{"compound": "MnRh2Ga", "space_group": "Fm-3m", "system": "-1.5% axial strain in the [001] direction", "method": "DFT-r2SCAN", "remark": "without LO-TO splitting", "highest phonon wavenumber at q = 0 (without LO–TO splitting) [cm-1]": 248}
{"compound": "ordered Ge1.5Si1.5C", "space_group": "R3m", "method": "DFT-PBEsol", "remark": "without LO-TO splitting", "highest phonon wavenumber at q = 0 (without LO–TO splitting) [cm-1]": 664}
{"compound": "ordered Si0.25Ge0.75", "space_group": "R3m", "system": "+3% equibiaxial strain in (0001), other strain components zero", "method": "DFT-PBEsol", "lowest optical phonon frequency at Γ (imaginary shown as negative) [cm-1]": 53.89}
{"compound": "Mn3Ni2", "space_group": "Immm", "method": "DFT-HSE06", "remark": "doubtful", "E_form [eV/atom]": -0.01}
{"compound": "CuAgGe4P6", "space_group": "Cm", "method": "DFT-r2SCAN", "average nearest-neighbor distance around Cu (CN = 4) [Å]": 2.277, "average nearest-neighbor distance around Ag (CN = 4) [Å]": 2.432}
{"compound": "TiNbRu2", "space_group": "C2/m", "method": "BLYP", "DOS within ~0.4 eV of EF [states/eV per atom]": 1.201}
{"compound": "Ta3AlC", "space_group": "Cmcm", "method": "HSE03", "calculated electronic band gap [eV]": 0.00}
{"compound": "Ti3S5Se", "space_group": "R3", "method": "optB88-vdW", "E_form [eV/atom]": -1.54}
{"compound": "K2InBr5", "space_group": "C2", "method": "MACE-MPA-0 (machine-learned potential)", "arithmetic mean of the Voigt and Reuss shear moduli [GPa]": 2.48, "Young's modulus E in the Hill approximation [GPa]": 6.66, "isotropic Poisson ratio (VRH)": 0.343, "polycrystalline P-wave velocity [km s⁻¹]": 1.884, "transverse sound velocity vt of the polycrystalline aggregate [km s⁻¹]": 0.921, "Debye characteristic temperature from elastic data [K]": 88.56}
{"compound": "MgZn2O3", "space_group": "I-4m2", "system": "under 4 GPa pressure", "method": "PET-OMat-S (machine-learned potential)", "average volume per atom [A^3/atom]": 12.0}
{"compound": "ZrNiSi4", "space_group": "R-3m", "method": "PET-OMAD-S (machine-learned potential)", "single-crystal elastic constant C44 [GPa]": 88.02, "isotropic Poisson ratio (VRH)": 0.277, "polycrystalline P-wave velocity [km s⁻¹]": 6.912, "transverse sound velocity vt of the polycrystalline aggregate [km s⁻¹]": 3.840, "Debye characteristic temperature from elastic data [K]": 511.4}
{"compound": "RbSrCO3F", "space_group": "P-6m2", "lab value": "volume 16.65 Å³/atom (293 K, diffraction)", "method": "DFT-r2SCAN", "average volume per atom [A^3/atom]": 16.6}
{"compound": "ordered LaPtI0.5Br0.5", "space_group": "C2/m", "method": "HSE06+D3(BJ)", "remark": "doubtful: it includes the strain energy of another functional's geometry", "mixing enthalpy with respect to P-3m1 LaPtI and P-3m1 LaPtBr [meV atom⁻¹]": 3.004}
{"compound": "Cs2PbBr2ClI", "space_group": "I4mm", "method": "TASK", "CBM effective mass [m_0]": 0.30}
{"compound": "ZrTiAgCu", "space_group": "P4mm", "method": "DFT-HSE06", "calculated electronic band gap [eV]": 0.00}
{"compound": "SrRu2Ge2", "space_group": "I4/mmm", "method": "AM05", "DOS within ~0.4 eV of EF [states/eV per atom]": 0.522}
{"compound": "Bi2VSbO8", "space_group": "I-4", "system": "under 20 GPa pressure", "method": "AM05", "average volume per atom [A^3/atom]": 11.8}
{"compound": "Fe4PtNi", "space_group": "Cmmm", "method": "DFT-r2SCAN", "average volume per atom [A^3/atom]": 12.4}
{"compound": "CaMgAgY", "space_group": "F-43m", "system": "+1.2% axial strain in the [110] direction", "method": "PET-OMat-S (machine-learned potential)", "ΔE vs. the undeformed cell [meV atom⁻¹]": 0.560, "applied uniaxial stress (σ > 0 for tension) [GPa]": 0.580}
{"compound": "CuAl3As2Te2", "space_group": "P-4m2", "method": "DFT-r2SCAN", "lowest optical phonon frequency at Γ (imaginary shown as negative) [cm-1]": 54.33}
{"compound": "Hf2N2S", "space_group": "Immm", "system": "-1.2% axial strain in the [010] direction", "method": "HSE06+BSE", "binding energy of the lowest zero-momentum exciton [eV]": 0.258, "spectral position of the lowest-energy bright exciton [eV]": 2.927, "BSE refractive index at 589 nm": 2.876}
{"compound": "FeNi5", "space_group": "P4/mmm", "method": "MACE-MPA-0 (machine-learned potential)", "single-crystal elastic constant C44 [GPa]": 133.6, "isotropic Poisson ratio (VRH)": 0.304, "polycrystalline P-wave velocity [km s⁻¹]": 6.092, "transverse sound velocity vt of the polycrystalline aggregate [km s⁻¹]": 3.235, "Debye characteristic temperature from elastic data [K]": 482.4}
{"compound": "Bi3SbSeTe5", "space_group": "Cm", "method": "SevenNet-0+D3(BJ) (machine-learned potential)", "arithmetic mean of the Voigt and Reuss shear moduli [GPa]": 12.33, "Young's modulus E in the Hill approximation [GPa]": 33.56, "maximum zone-centre phonon frequency ω_max of the modelled cell [cm-1]": 155.8, "mixing enthalpy with respect to C2/m Sb4SeTe5 and C2/m Bi4SeTe5 [meV atom⁻¹]": 2.239, "isotropic Poisson ratio (VRH)": 0.361}
{"compound": "Ti2VSi2Ge", "space_group": "Cmmm", "method": "SG4", "E_form [eV/atom]": -0.56}